hexagonal Cd2Bi (space group P6/mmm, No. 191), at the lattice parameters of In2Bi by DFT (LDA) -> theoretical Eg 0.0 eV
W3MoS8 (space group P-6m2), on the lattice of W3MoSe8 by PBE0@PBE -> theoretical Eg 1.5 eV; vs expt.: Mo0.25W0.75S2 (alloy, P63/mmc): band gap 2.27 eV (1 layer, 300 K, scanning tunnelling spectroscopy)